First-principles data

Co3InSn2 in #99 | r2SCAN+rVV10 | unit-cell edge length a: 3.065 Å | lattice parameter c: 10.80 Å | volumetric mass density: 8.655 g cm⁻³ | mean nearest-neighbor separation: 2.623 Å
SrFe2Se4 in #87, (001) in-plane biaxial strain of +2.4% | DFT-PBEsol | unit-cell edge length a: 7.744 Å | lattice parameter c: 5.140 Å | volumetric mass density: 5.552 g cm⁻³ | mean nearest-neighbor separation: 2.393 Å | minimum first-shell distance around Se: 2.242 Å | maximum first-shell Se–neighbour separation r_max: 2.242 Å
Sc3Mn2PtGe3 in #38, without spin polarization | DFT-r2SCAN | unit-cell edge length a: 3.588 Å | lattice parameter c: 6.798 Å | volumetric mass density: 7.652 g cm⁻³ | mean nearest-neighbor separation: 2.546 Å
C7H5F2NO in #4, under 6 GPa | r2SCAN+D3(BJ) | unit-cell edge length a: 4.206 Å | cell length b: 8.154 Å | lattice parameter c: 7.397 Å | volumetric mass density: 2.065 g cm⁻³ | mean nearest-neighbor separation: 1.166 Å | minimum first-shell distance around F: 1.342 Å [measured: C7H5F2NO (P21): a = 4.468, b = 8.486, c = 8.881 Å (single crystal, 123 K, single-crystal X-ray diffraction, on the paper's own axes)]
Fe3CoPd2Ni6 in #99, (110) in-plane biaxial strain of +1% | DFT-r2SCAN | unit-cell edge length a: 3.635 Å | lattice parameter c: 10.77 Å | volumetric mass density: 9.233 g cm⁻³ | mean nearest-neighbor separation: 2.502 Å | minimum first-shell distance around Pd: 2.549 Å | maximum first-shell Pd–neighbour separation r_max: 2.691 Å
Nb5Mo in P4/mmm | DFT-r2SCAN | unit-cell edge length a: 3.262 Å | lattice parameter c: 9.881 Å | volumetric mass density: 8.852 g cm⁻³ | mean nearest-neighbor separation: 2.814 Å
1T-NbSe2 in P-3m1, -2.4% uniaxial strain along [11-20] | r2SCAN+D3(BJ) | unit-cell edge length a: 3.476 Å | lattice parameter c: 6.275 Å | volumetric mass density: 6.443 g cm⁻³ | mean nearest-neighbor separation: 2.590 Å | minimum first-shell distance around Nb: 2.590 Å | maximum first-shell Nb–neighbour separation r_max: 2.600 Å [measured: unstrained NbSe2 (2H, P63/mmc): density = 6.3 g/cm³; unstrained NbSe2 (CdI2 type, P-3m1): a = 3.53, c = 6.29 Å (listed with 1050 C)]
IrF4 in #43, (100) in-plane biaxial strain of +0.5% | DFT-r2SCAN | unit-cell edge length a: 9.199 Å | cell length b: 9.782 Å | lattice parameter c: 5.694 Å | volumetric mass density: 6.954 g cm⁻³ | mean nearest-neighbor separation: 1.927 Å | minimum first-shell distance around Ir: 1.873 Å [measured: IrF4 (Fdd2): a = 9.64 Å (296 K, X-ray powder diffraction, on the paper's own axes)]
ordered ScHf0.5Zr1.5Zn3 in #107, (001) in-plane biaxial strain of -1% | DFT-r2SCAN | unit-cell edge length a: 4.621 Å | lattice parameter c: 20.39 Å | volumetric mass density: 7.128 g cm⁻³ | mean nearest-neighbor separation: 2.850 Å | minimum first-shell distance around Zr: 2.858 Å | maximum first-shell Zr–neighbour separation r_max: 2.906 Å
Ti12FeCo3 in #12, (001) in-plane biaxial strain of -3% | DFT-r2SCAN | unit-cell edge length a: 9.868 Å | cell length b: 8.569 Å | lattice parameter c: 5.512 Å | volumetric mass density: 5.837 g cm⁻³ | mean nearest-neighbor separation: 2.483 Å | minimum first-shell distance around Fe: 2.447 Å
BaSrO4 in C2/m, at 16 GPa | DFT-PBEsol (remark: doubtful) | unit-cell edge length a: 6.359 Å
SnSSe in #46, 57% unlike-species pairs, Ima2 ordering | r2SCAN+D3(BJ) | unit-cell edge length a: 6.540 Å | cell length b: 9.106 Å | lattice parameter c: 6.285 Å | volumetric mass density: 4.077 g cm⁻³ | mean nearest-neighbor separation: 2.466 Å
ZnGaNO in #29 | DFT-r2SCAN | unit-cell edge length a: 5.573 Å | cell length b: 6.425 Å | lattice parameter c: 5.216 Å | volumetric mass density: 5.872 g cm⁻³ | mean nearest-neighbor separation: 1.937 Å
LiScPdGe in F-43m | DFT-r2SCAN | unit-cell edge length a: 6.255 Å | volumetric mass density: 6.270 g cm⁻³ | mean nearest-neighbor separation: 2.708 Å
AlGa5N5As in #156, under 3 GPa | r2SCAN+rVV10 | unit-cell edge length a: 3.262 Å | lattice parameter c: 16.38 Å | volumetric mass density: 5.726 g cm⁻³ | mean nearest-neighbor separation: 1.964 Å | minimum first-shell distance around Al: 1.861 Å | maximum first-shell Al–neighbour separation r_max: 1.861 Å
ReRu2Sb in #139 | DFT-PBEsol (remark: doubtful: a label or description may not fit the structure that was computed) | unit-cell edge length a: 4.727 Å | lattice parameter c: 5.474 Å
Ag3Au3O4 in #166, uniaxial [0001] strain of +2.4% | DFT-r2SCAN | unit-cell edge length a: 6.525 Å | lattice parameter c: 13.64 Å | volumetric mass density: 9.690 g cm⁻³ | mean nearest-neighbor separation: 2.022 Å | minimum first-shell distance around Ag: 2.026 Å | maximum first-shell Ag–neighbour separation r_max: 2.026 Å
MoF6 in Pnma | r2SCAN+D3(BJ) (remark: doubtful: the pseudopotential, basis or grid may have caused an error) | unit-cell edge length a: 9.189 Å | cell length b: 8.406 Å | lattice parameter c: 4.873 Å | volumetric mass density: 3.704 g cm⁻³ [measured: a = 9.559, b = 8.668, c = 5.015 Å (diffraction, on the paper's own axes), density = 3.519 g/cm³ (orthorhombic, 77.16 K)]
ordered Cu2Zn0.5Hg0.5SnSe3Te in #8 | DFT-r2SCAN | unit-cell edge length a: 11.68 Å | cell length b: 8.291 Å | lattice parameter c: 8.346 Å | volumetric mass density: 6.107 g cm⁻³ | mean nearest-neighbor separation: 2.478 Å | conventional unit-cell parameter β: 90.33 deg
CdCoOS in P4/nmm | DFT-r2SCAN | unit-cell edge length a: 3.834 Å | lattice parameter c: 8.696 Å | volumetric mass density: 5.701 g cm⁻³ | mean nearest-neighbor separation: 2.272 Å
RbLiCrO4 in #173 | DFT-HSE06 | unit-cell edge length a: 5.418 Å | lattice parameter c: 9.205 Å | volumetric mass density: 2.957 g cm⁻³ | mean nearest-neighbor separation: 1.865 Å [measured: a = 5.463, c = 9.147 Å (diffraction)]
CsAsS3 in #71 | DFT-HSE06 | unit-cell edge length a: 7.410 Å | cell length b: 9.326 Å | lattice parameter c: 9.943 Å | volumetric mass density: 2.939 g cm⁻³ | mean nearest-neighbor separation: 2.457 Å
CrNi2Al3 in #123, (001) in-plane biaxial strain of +1% | DFT-r2SCAN (remark: not the ground state) | unit-cell edge length a: 2.917 Å | lattice parameter c: 8.838 Å | volumetric mass density: 5.528 g cm⁻³ | mean nearest-neighbor separation: 2.515 Å | minimum first-shell distance around Cr: 2.619 Å | maximum first-shell Cr–neighbour separation r_max: 3.020 Å
TiNiCu4Al2 in #47, (010) in-plane biaxial strain of +2% | DFT-r2SCAN | unit-cell edge length a: 3.533 Å | cell length b: 5.229 Å | lattice parameter c: 5.614 Å | volumetric mass density: 6.640 g cm⁻³ | mean nearest-neighbor separation: 2.572 Å | minimum first-shell distance around Cu: 2.541 Å